DFT results

Br6 Cs2 Er1 In1 [I4/m] by r²SCAN+rVV10 => volume 37.4 Å³ per atom
Mn4OsPd3 [I4mm] by r2SCAN meta-GGA => volume 14.4 Å³ per atom
Ga1 Ge6 Zr1 [Pmma] by r2SCAN meta-GGA => volume 20.6 Å³ per atom
Ag1 Ga1 O5 Si1 [P1] by r2SCAN meta-GGA => volume 13.4 Å³ per atom
manganese metal (Mn) [P4₁32] by r2SCAN meta-GGA => volume 14.3 Å³ per atom; vs observed: volume = 12.59 Å³/atom (diffraction)
Nb1 O8 V7 [Cmm2] by HSE06 hybrid DFT => volume 10.0 Å³ per atom
As4 Ni3 Ti2 [Pm] by r²SCAN+rVV10 => volume 14.8 Å³ per atom
O5 Si1 Sn2 Zn1 [P2₁2₁2₁] by r²SCAN+rVV10 => volume 15.3 Å³ per atom
Li2Co2(SO4)3 [Pbcn] by r²SCAN+U => volume 12.1 Å³ per atom
Pt2 Ti1 [P2₁/m] by r2SCAN meta-GGA => volume 15.2 Å³ per atom
Ba1 Cu3 O4 [Cmmm] by HSE06 hybrid DFT => volume 15.0 Å³ per atom; vs observed: volume = 14.80 Å³/atom (diffraction)
TiTcO4 [I41md] by HSE06 hybrid DFT => volume 10.7 Å³ per atom
N1 Ni6 Y3 [P2₁/m] by r2SCAN meta-GGA => volume 15.4 Å³ per atom
Ag6 Cd15 Hg14 Pd12 S10 [P4̄m2] by r²SCAN+rVV10 => volume 20.4 Å³ per atom
C3 Nb2 Ta1 [C2/m] by r2SCAN meta-GGA => volume 11.2 Å³ per atom
Ca1 Cr1 Sb1 [P4/nmm] by r²SCANh => volume 25.0 Å³ per atom
MgSc3GeN5 [Pm] by r2SCAN meta-GGA => volume 11.6 Å³ per atom
Ni1 Si3 [Pm3̄m] by r2SCAN meta-GGA => volume 13.9 Å³ per atom
Ga2 Mn3 Si4 [Cmcm] by DFT (PBEsol) => volume 12.5 Å³ per atom
Na3GaAs2 [Ibam] by r2SCAN meta-GGA => volume 24.4 Å³ per atom
As3 Cr3 La1 [P2₁/m] by r²SCAN+rVV10 => volume 19.3 Å³ per atom
Li7PS2 [R-3] by r2SCAN meta-GGA => volume 21.9 Å³ per atom
Al1 O3 S1 Sb1 [P1̄] by r²SCAN+rVV10 => volume 16.3 Å³ per atom
Ba2 Fe3 Ge4 Ru1 [C2] by r2SCAN meta-GGA => volume 21.5 Å³ per atom
Ba1 In2 O6 Ru1 [P1̄] by r2SCAN meta-GGA => volume 13.4 Å³ per atom
MnP-type iridium monosilicide by r2SCAN meta-GGA => volume 14.1 Å³ per atom; vs observed: volume = 13.99 Å³/atom (diffraction)
Cr1 O4 Se1 Sn1 [P1] by r²SCAN+U+rVV10 => volume 13.4 Å³ per atom
aluminium selenide (Al₂Se₃) [Pnma] by r²SCAN+rVV10 => volume 23.2 Å³ per atom; vs observed: Al2Se3 (Cc): volume = 24.63 Å³/atom (diffraction)
Be7 Cu20 O40 Zn3 [P3m1] by r2SCAN meta-GGA => volume 9.2 Å³ per atom
Cd1 Mg1 Sb2 [P4₂/mmc] by r²SCAN+rVV10 => volume 35.1 Å³ per atom
Sr3LaWN5 [P21/c] by r2SCAN meta-GGA => volume 18.4 Å³ per atom
O6 Sc2 Sn1 Zr1 [R3] by r2SCAN meta-GGA => volume 12.9 Å³ per atom